Computed values

With MS-PBEl, we obtain for Cu3 In3 Nb1 Ta1 (P4mm) a volume of 17.0 Å³ per atom.
With hybrid DFT (HSE06), we obtain for BaPbHf2O6 (Imm2) a volume of 14.5 Å³ per atom.
With PET-MAD-S 1.6 (machine-learned potential), we obtain for C1 N1 Nb2 V2 (P3m1) a volume of 12.2 Å³ per atom.
With PET-OMat-S (machine-learned potential), we obtain for Cu2ZnSnS4 (I-42m) (+2.25% uniaxial strain along [100]) a volume of 20.4 Å³ per atom. In experiments on unstrained Cu2ZnSnS4 (I-4), the volume is 20.02 Å³/atom (293 K, diffraction).
Calculations on TaNbMo8 (Cmmm) with hybrid DFT (HSE06) yield a volume of 15.9 Å³ per atom.
Calculations on Br4 Ca1 K2 (C2/m) with SevenNet-l3i5+D3(BJ) (machine-learned potential) yield a volume of 32.5 Å³ per atom.
Calculations on HgPb3Sn2Te6 (C2/m) with DFT (PBEsol) yield a volume of 31.5 Å³ per atom.
With DFT (r2SCAN), we obtain for scheelite-type scandium vanadate (I4₁/a) (-0.75% biaxial strain in the (001) plane) a volume of 10.3 Å³ per atom. Experiment gives unstrained ScVO4 (I41/amd) a volume of 11.79 Å³/atom (296 K, diffraction).
With PET-OMat-S (machine-learned potential), we obtain for Ir1 Mn1 (Pmma) a volume of 12.7 Å³ per atom. As measured, Ir1 Mn1 (P4/mmm) has a volume of 13.53 Å³/atom (diffraction).
Calculations on Al1 C1 W2 (P6₃/mmc) with PET-MAD-S 1.6 (machine-learned potential) yield a volume of 13.2 Å³ per atom.
With DFT-LDA, we obtain for Cu1 Pt2 (I4/mmm) a volume of 13.6 Å³ per atom.
With hybrid DFT (HSE06), we obtain for Pb5Se4Te (R-3m) a volume of 30.4 Å³ per atom.
Calculations on RuAl (ruthenium aluminide) (P4mm) with DFT (r2SCAN) yield a volume of 13.5 Å³ per atom. As measured, RuAl (Pm-3m) has a volume of 13.39 Å³/atom (diffraction).
Calculations on In3AlP4 (P3m1) with DFT (PBEsol) yield a volume of 24.1 Å³ per atom.
With DFT (r2SCAN), we obtain for ordered Sn₀.₂₅Ge₀.₇₅Te (R3m) a volume of 29.6 Å³ per atom.
Calculations on PbSe (P21/m) (at 1.5 GPa) with SevenNet-0 (machine-learned potential) yield a volume of 32.7 Å³ per atom. In experiments on PbSe (Fm-3m) at ambient pressure, the volume is 28.71 Å³/atom (diffraction).
With SevenNet-0 (machine-learned potential), we obtain for Rh4NiPtAl6 (I4/mmm) a volume of 13.6 Å³ per atom.
With SCAN+rVV10, we obtain for YTiIr2 (P4/mmm) a volume of 16.8 Å³ per atom.
With PET-OMat-S (machine-learned potential), we obtain for InAl3P3As (Amm2) (at 2 GPa) a volume of 22.2 Å³ per atom.
With DFT (r2SCAN), we obtain for Al6 Cd1 W3 Zn2 (Fmmm) a volume of 15.1 Å³ per atom.
With vdW-DF-C09, we obtain for Cu2 Ge1 S1 Se2 (Cmc2₁) (+1.2% biaxial strain in the (010) plane) a volume of 21.1 Å³ per atom.
Calculations on ordered Mg₀.₂₅Hg₀.₇₅Te (P4̄m2) with PET-OMAD-S+D3(BJ) (machine-learned potential) yield a volume of 33.0 Å³ per atom.
Calculations on Ca2RhCuGa (Imm2) with MACE-MPA-0 (machine-learned potential) yield a volume of 21.0 Å³ per atom.
With OFR2, we obtain for Al1 Nb1 Pd2 (P4/mmm) a volume of 14.9 Å³ per atom.